rhombohedral PbSnSeTe (space group R3m), Sb incorporated on the Sn sublattice, on 1 of 7 sublattice sites | rVV10 | computed widest gap near the Fermi level: 0.288 eV | computed gap between filled and empty levels: 0.000 eV
monoclinic Al3GaN4 (space group Cm), neutral interstitial Li, 32 atoms/cell | r2SCAN meta-GGA | computed widest gap near the Fermi level: 3.766 eV | computed gap between filled and empty levels: 0.000 eV [measured: Al0.75Ga0.25N (alloy, wurtzite, P63mc): band gap 5.25 eV (film, 300 K, deep-UV photoluminescence)]
monoclinic Al5GaN6 (space group Cm), neutral Ga antisite on the Al site (site 2 of 5), 36 atoms/cell | mBJ | computed widest gap near the Fermi level: 4.920 eV | computed gap between filled and empty levels: 4.920 eV
alpha-Bi2SeO5 | HSE06@PBE | computed widest gap near the Fermi level: 3.942 eV | computed gap between filled and empty levels: 3.942 eV
wollastonite (CaSiO3) (space group P-1), neutral vacant O site (site 1 of 9), 30 atoms/cell | HSE06@PBE | computed widest gap near the Fermi level: 5.567 eV | computed gap between filled and empty levels: 5.567 eV
rhombohedral Sn3HfS8 (space group R-3m), Cl incorporated on the S sublattice (next to 1 Hf and 2 Sn), dopant: Cl, 6.25% | revTPSS | computed widest gap near the Fermi level: 0.838 eV | computed gap between filled and empty levels: 0.000 eV
trigonal Mo2W2S7Se (space group P3m1) | optB86b-vdW+U | computed widest gap near the Fermi level: 0.646 eV | computed gap between filled and empty levels: 0.646 eV
trigonal GaAlN2 (space group P3m1) | HSE06 hybrid DFT | computed widest gap near the Fermi level: 4.228 eV | computed gap between filled and empty levels: 4.228 eV
triclinic Al2GaInSe6 (space group P1), neutral vacant Se site (site 2 of 6), 30 atoms/cell | HSE06 hybrid DFT | computed widest gap near the Fermi level: 1.960 eV | computed gap between filled and empty levels: 1.960 eV
MoSe2, vanadium incorporated on the Mo sublattice in a sheet, dopant: V, 8.33% | GFN1-xTB (tight binding) | computed widest gap near the Fermi level: 0.764 eV | computed gap between filled and empty levels: 0.000 eV
trigonal TiHf2S6 (space group P-3m1), In incorporated on the Hf sublattice, dopant: In, 12.5% | r2SCAN+D3(BJ) | computed widest gap near the Fermi level: 0.422 eV | computed gap between filled and empty levels: 0.000 eV
monoclinic Al5GaN3P3 (space group Cm) | r2SCAN0 | computed widest gap near the Fermi level: 1.858 eV | computed gap between filled and empty levels: 1.858 eV
orthorhombic HAlSe2 (space group Pnma), neutral vacant H site, 32 atoms/cell | DFT (PBEsol) | computed widest gap near the Fermi level: 2.000 eV | computed gap between filled and empty levels: 0.000 eV
trigonal ZnMg5O6 (space group P31m), neutral vacant O site (site 2 of 3), 36 atoms/cell | PBE0@PBE | computed widest gap near the Fermi level: 3.380 eV | computed gap between filled and empty levels: 3.380 eV
tetragonal ZnCu2GeSe4 (space group I-4) | PBE0 (remark: doubtful: the step to a band edge, which was taken from another method's bands, may not hold here) | computed widest gap near the Fermi level: 1.674 eV | computed gap between filled and empty levels: 1.674 eV [measured: band gap 1.38 eV (powder, diffuse reflectance)]
monoclinic WPbO4 (space group C2/c), neutral vacant W site, 24 atoms/cell | HSE06 hybrid DFT (remark: doubtful) | computed widest gap near the Fermi level: 1.496 eV [measured: undoped WPbO4 (I41/a): optical gap 4.3 eV (exciton peak from polarized reflectivity)]